Ca3AsP2 (space group P-62m) was studied in G0W0@r2SCAN (with r2SCAN's spin-orbit coupling added), where its calculated G0W0+SOC direct band gap equals 2.00 eV and its calculated G₀W₀+SOC gap difference E_g(direct) − E_g(fundamental) equals 0.77 eV. Within r²SCAN, Ti2Sn3 (space group Cmce) is found to have a degree of elongation of the equilibrium particle shape of 1.02, an ECS flatness of 1.187, a percentage area of the main crystallographic form in the equilibrium habit of 27 %, a Wulff-shape surface energy Σγ_hkl A_hkl/ΣA_hkl of 1.11 J/m², a formation energy at a particle size of 5 nm of -0.120 eV/atom and a sphericity of the Wulff shape of 0.95. Within r²SCAN, Mn2Fe3Co6Ge (space group Immm) is found to have a magnetic moment of 2.00 μB per atom. The (112) surface of Nb4Mo3Ru (space group Pmmm) was studied in r²SCAN, where its vacuum work function equals 4.47 eV. Within r²SCAN, Fe8Co (space group R-3) is found to have a largest site-resolved magnetic moment of 2.82 μ_B, a magnetization of 2.56 T, an abs(P(E_F)) of 64 % and a ferromagnetic stabilization energy relative to the lowest competing magnetic order of 279 meV per magnetic atom. AlB2-type lutetium diboride (space group P6/mmm) was studied in r²SCAN, where its mean atomic volume equals 11.1 Å³ per atom. Experimentally, it has a volume of 11.26 Å³/atom (diffraction). Within r2SCAN, harmonic, Pd2Cu5Al (space group P4/mmm) is found to have a lowest zone-centre optical mode frequency calculated with r2SCAN (negative if imaginary) of 86 cm-1, a highest Γ-point phonon frequency without LO-TO splitting (r2SCAN) of 309 cm-1, an ω_min at cell-doubling q-points (r2SCAN, negative if imaginary) of -14 cm-1, a r2SCAN imaginary soft-mode frequency (most negative value, 0 if none) of -14 cm-1 and a max. phonon freq. (r2SCAN) of 357 cm-1. Within RPBE, the (11-3) surface of LaPd3Sb2 (space group C2/m) (remark: on (11−3), next to La and Pd) is found to have a ΔE‡(O2* dissociation, RPBE) of 0.207 eV. Within r²SCAN, the (111) surface of Hf3As (space group C2/c) is found to have a surface energy σ of 1.94 J/m². LiTiVO4 (space group P4_322) was studied in r2SCAN+U, where its calculated VBM–CBM gap equals 1.31 eV. Within r2SCAN+rVV10, Pb3SnTe4 (space group R-3m) is found to have a magnetic moment of 0.00 μB per atom. Within r²SCAN, Ir3Ag7 (space group Cmmm) is found to have a magnetic moment of 0.00 μB per atom.